First-principles data

Formula & Symmetry & Functional & Volume [Å³/atom] & experimental value \\
\hline
AgCu7 & P4/mmm, #123 & EAM (force field) & 12.7 & - \\
D019 Ti3Ga & - & r²SCAN+rVV10 & 16.0 & volume = 16.54 Å³/atom (diffraction) \\
V6In2N & Fm-3m, #225 & DFT (r2SCAN) & 13.7 & - \\
Al3P2N & P-4m2, #115 & vdW-DF-cx & 16.8 & - \\